Calculated properties

| compound | symmetry | system | method | remark | result | lab value |
|---|---|---|---|---|---|---|
| ZnSrC₂O₆ | R3̄ | - | WC | - | theoretical largest energy gap near the Fermi level 3.992 eV; theoretical highest occupied to lowest unoccupied eigenvalue gap 3.992 eV | - |
| Na2CrO4 | I-42m | - | evGW0@r2SCAN | - | theoretical largest energy gap near the Fermi level 7.251 eV; theoretical highest occupied to lowest unoccupied eigenvalue gap 7.251 eV | - |
| AlIn₃O₆ | P6̄m2 | neutral O vacancy (V_{O}) (next to 4 In), simulation box of 30 atoms | HSE06 hybrid DFT | - | theoretical largest energy gap near the Fermi level 2.529 eV; theoretical highest occupied to lowest unoccupied eigenvalue gap 2.529 eV | - |
| AlGa₃N₄ | Fmm2 | neutral N vacancy (V_{N}) (site 1 of 4), simulation box of 32 atoms | HSE06 hybrid DFT | - | theoretical largest energy gap near the Fermi level 2.141 eV; theoretical highest occupied to lowest unoccupied eigenvalue gap 0.703 eV; net μ_spin per cell 1 μ_B; largest local spin magnetic moment μ_spin 0.095 μ_B | Al0.25Ga0.75N (alloy): optical gap 4.2 eV (film, nanostructure, 10 K, approximate absorption edge, waveguide layer in GaN quantum dot heterostructure, photoluminescence excitation) |
| α-KTe | - | rubidium incorporated on the potassium sublattice (site 1 of 2), 1 in 18 | r2SCAN meta-GGA | - | theoretical largest energy gap near the Fermi level 0.540 eV; theoretical highest occupied to lowest unoccupied eigenvalue gap 0.540 eV | - |
| AlGa₅P₅As | P3m1 | N dopant on a P site (N_{P}) (site 1 of 5), substitution level 1/15 | DFT-LDA | - | theoretical largest energy gap near the Fermi level 0.215 eV; theoretical highest occupied to lowest unoccupied eigenvalue gap 0.215 eV | - |
| stannite HgCu₂GeS₄ | I4̄2m | - | HSEsol | - | theoretical largest energy gap near the Fermi level 1.028 eV; theoretical highest occupied to lowest unoccupied eigenvalue gap 1.028 eV | HgCu2GeS4 (high-temperature orthorhombic, Pmn21): band gap 1.6 eV |
| AlGaPAs | P3m1 | neutral Al-on-P antisite defect (Al_{P}), simulation box of 36 atoms | HSE06 hybrid DFT | doubtful | theoretical largest energy gap near the Fermi level 0.690 eV; net μ_spin per cell 2 μ_B | - |
| Na₂Te₃Mo₃O₁₆ | C2 | neutral Li interstitial defect (Liᵢ), simulation box of 24 atoms | HSE06 hybrid DFT | - | theoretical largest energy gap near the Fermi level 2.147 eV; theoretical highest occupied to lowest unoccupied eigenvalue gap 1.571 eV; net μ_spin per cell 1 μ_B | undoped Na2Te3Mo3O16 (C2): band gap 2.95 eV |
| K₂CsBr₃ | P3̄m1 | S dopant on a Br site (S_{Br}) (next to 6 K), substitution level 1/12 | HISS | doubtful | theoretical largest energy gap near the Fermi level 2.795 eV | - |
| Pb₄S₃Se | Pmm2 | - | HISS | - | theoretical largest energy gap near the Fermi level 1.065 eV; theoretical highest occupied to lowest unoccupied eigenvalue gap 1.065 eV | - |
| SnSi3Ge4 | Fmm2 | Bi substituting for Sn, 1 in 4 | MS1 | - | theoretical largest energy gap near the Fermi level 0.412 eV; theoretical highest occupied to lowest unoccupied eigenvalue gap 0.000 eV | - |
| W₂LaRbO₈ | C2/m | P dopant on an O site (P_{O}) (site 4 of 5), substitution level 1/16 | HSE06 hybrid DFT | - | theoretical largest energy gap near the Fermi level 1.435 eV; theoretical highest occupied to lowest unoccupied eigenvalue gap 1.435 eV; net μ_spin per cell 1 μ_B | - |
| MgCu2SiS4 | Pmn21 | Fe substituting for Mg, 1 in 4 | r2SCANh | - | theoretical largest energy gap near the Fermi level 1.964 eV; theoretical highest occupied to lowest unoccupied eigenvalue gap 1.964 eV; net μ_spin per cell 4 μ_B; largest local spin magnetic moment μ_spin 3.469 μ_B | undoped MgCu2SiS4 (orthorhombic, Pmn21): band gap 3.2 eV |
| AlGa₆As₆Sb | R3m | - | HISS+SOC | - | theoretical largest energy gap near the Fermi level 0.520 eV; theoretical highest occupied to lowest unoccupied eigenvalue gap 0.520 eV | - |
| chalcopyrite SnZnP₂ | I4̄2d | Br dopant on a P site (Br_{P}), substitution level 1/16 | r2SCAN meta-GGA | - | theoretical largest energy gap near the Fermi level 0.410 eV; theoretical highest occupied to lowest unoccupied eigenvalue gap 0.000 eV | undoped SnZnP2 (chalcopyrite, I-42d): band gap 1.66 eV (at Γ) |
| SnSrO₃ | Imma | - | HSE06 hybrid DFT | - | theoretical largest energy gap near the Fermi level 3.529 eV; theoretical highest occupied to lowest unoccupied eigenvalue gap 3.529 eV | SnSrO3 (Pnma): optical gap 4.1 eV (roughly, an indirect gap, at an unstated temperature) |
| Sn₃CdMg₂O₆ | P1 | S dopant on an O site (S_{O}) (site 2 of 3), substitution level 1/12 | PBE0 | - | theoretical largest energy gap near the Fermi level 3.058 eV; theoretical highest occupied to lowest unoccupied eigenvalue gap 3.058 eV | - |
| ScInN2 | Pmc21 | neutral N vacancy (site 2 of 2), 32-atom cell | r2SCAN meta-GGA | - | theoretical largest energy gap near the Fermi level 1.368 eV; theoretical highest occupied to lowest unoccupied eigenvalue gap 0.171 eV | - |
| chalcopyrite CdSiAs₂ | I4̄2d | - | DFT-LDA | - | theoretical largest energy gap near the Fermi level 0.458 eV; theoretical highest occupied to lowest unoccupied eigenvalue gap 0.458 eV | band gap 1.55 eV (chalcopyrite, 298 K, direct) |
| Ga7AlSe6S2 | P3m1 | Te substituting for S (next to 3 Ga), 1 in 6 | HSE06+D3(BJ) | - | theoretical largest energy gap near the Fermi level 1.596 eV; theoretical highest occupied to lowest unoccupied eigenvalue gap 1.596 eV | - |
| chalcopyrite MgSiP₂ | - | Ni dopant on a Mg site (Ni_{Mg}), substitution level 1/8 | DD-r2SCANH | - | theoretical largest energy gap near the Fermi level 1.185 eV; theoretical highest occupied to lowest unoccupied eigenvalue gap 1.185 eV | undoped MgSiP2 (chalcopyrite, I-42d): band gap 2.03 eV |
| Ag₃PSe₄ | Pmn2₁ | - | RS-DDH | - | theoretical largest energy gap near the Fermi level 1.286 eV; theoretical highest occupied to lowest unoccupied eigenvalue gap 1.286 eV | - |
| AlGa₂InP₄ | Amm2 | Sb dopant on a P site (Sb_{P}) (site 6 of 6), substitution level 1/16 | r2SCAN meta-GGA | - | theoretical largest energy gap near the Fermi level 1.522 eV; theoretical highest occupied to lowest unoccupied eigenvalue gap 1.522 eV | - |